HSE06@PBE run on Ge2N2O [Cmc2_1], (110) slab, film 14.8 angstroms in thickness finished: conduction band minimum below the vacuum level = 4.1 eV
r2SCAN+rVV10 run on Mo4SSe7 [Cm], nanosheet, 1L (remark: doubtful) finished: conduction band minimum below the vacuum level = 4.0 eV
PBE+U run on Sr2HfTiO6 [I4/m], (100) slab, film 5.6 angstroms in thickness finished: conduction band minimum below the vacuum level = 1.1 eV
PBEsol run on Ga2BAsSb2 [Imm2], (100) slab, film 7.9 angstroms in thickness finished: conduction band minimum below the vacuum level = 4.4 eV
rev-vdW-DF2 run on CdZnO2 [P3m1], (11-20) slab, film 10.1 angstroms in thickness finished: conduction band minimum below the vacuum level = 5.3 eV
HSE06@PBE run on AlTaO4 [C2/m], (110) slab, film 7.2 angstroms in thickness finished: conduction band minimum below the vacuum level = 2.6 eV
r²SCAN run on AlCl3, neutral vacant Al site in a sheet, calculated in a cell of 32 atoms finished: conduction band minimum below the vacuum level = 6.6 eV
PBE+D3(BJ) run on In2SeS [P-3m1], nanosheet, 3 layers thick (remark: doubtful) finished: conduction band minimum below the vacuum level = 4.9 eV
PBEsol+D3(BJ) run on LiMgN [P4_2/mmc], (101) slab, film 11.5 angstroms in thickness finished: conduction band minimum below the vacuum level = 1.9 eV
LDA run on AgCuF4 [P2_1/c], (001) slab, film 5.7 angstroms in thickness finished: conduction band minimum below the vacuum level = 7.4 eV
PBEsol run on CsAsF6 [R-3], (11-20) slab, film 3.7 angstroms in thickness finished: conduction band minimum below the vacuum level = 3.9 eV
r²SCAN run on CaHF [F-43m], (110) surface, 11.6 Å film finished: conduction band minimum below the vacuum level = 0.6 eV
r2SCAN+D3(BJ) run on Sn2S3Se [Cm], nanosheet, 2 layers thick (remark: doubtful) finished: conduction band minimum below the vacuum level = 5.1 eV
TPSS run on TiGeO4 [P2_1/c], (001) slab, film 7.4 angstroms in thickness finished: conduction band minimum below the vacuum level = 4.6 eV
PBEsol run on Ga4Al2Sb3As3 [Cm], (010) slab, film 6.3 angstroms in thickness finished: conduction band minimum below the vacuum level = 4.8 eV
HSE06@PBE run on Cd2SSe [P3m1], (11-20) slab, film 4.2 angstroms in thickness finished: conduction band minimum below the vacuum level = 3.5 eV
PBEsol run on ZrTiO4 [Pc], (010) surface, 9.9 Å film finished: conduction band minimum below the vacuum level = 4.0 eV
optB88-vdW run on rhombohedral GeSe [R3m], sheet, 2 layers (remark: doubtful) finished: conduction band minimum below the vacuum level = 4.5 eV [experiment: GeSe (Pnma): electron affinity 4.27 eV (ionisation energy less the band gap)]
rev-vdW-DF2 run on MoSSe [P3m1], sheet, 1 layer (remark: doubtful) finished: conduction band minimum below the vacuum level = 3.8 eV
SCAN run on GaS, nanosheet finished: conduction band minimum below the vacuum level = 3.8 eV
rVV10 run on B2NP [R3m], (11-20) slab, film 5.8 angstroms in thickness (remark: doubtful: the cells may differ in a second way, such as a distortion that only some of them made, so their differences needn't come from the stated change) finished: conduction band minimum below the vacuum level = 4.3 eV
r²SCAN run on In5GaN6 [P31m], (10-10) slab, film 5.2 angstroms in thickness finished: conduction band minimum below the vacuum level = 4.7 eV
HSEsol run on scacchite (MnCl2), nanosheet, 3 layers thick (remark: not the ground state) finished: conduction band minimum below the vacuum level = 3.4 eV
PBEsol run on HgZnTe2 [P3m1], (11-20) slab, film 9.0 angstroms in thickness finished: conduction band minimum below the vacuum level = 4.1 eV
PBE run on Al5P3As2 [R3m], (11-20) slab, film 7.9 angstroms in thickness finished: conduction band minimum below the vacuum level = 4.3 eV
PBE+D3(BJ) run on ZrSnS4 [P2/m], sheet, 2 layers finished: conduction band minimum below the vacuum level = 6.3 eV
PBEsol run on Zn5S2Se2Te [Imm2], (100) slab, film 8.0 angstroms in thickness finished: conduction band minimum below the vacuum level = 3.7 eV
PBE run on c-Si, (111) slab, hydrogen-terminated film, 15.7 Å thick finished: conduction band minimum below the vacuum level = 3.8 eV
PBEsol run on Sc5AlN6 [P31m], (10-10) slab, film 5.4 angstroms in thickness finished: conduction band minimum below the vacuum level = 2.1 eV
r2SCAN+D4 run on brucite MgH2O2 [P-3m1], sheet, 2 layers finished: conduction band minimum below the vacuum level = 0.6 eV
optB86b-vdW run on Y2O3 [R-3c], (0001) slab, film 10.1 angstroms in thickness finished: conduction band minimum below the vacuum level = 1.7 eV [experiment: Y2O3 (Ia-3): electron affinity 1.84 eV]
PBE run on Cs2SnI6 double perovskite, (111) slab, film 6.7 angstroms in thickness finished: conduction band minimum below the vacuum level = 4.8 eV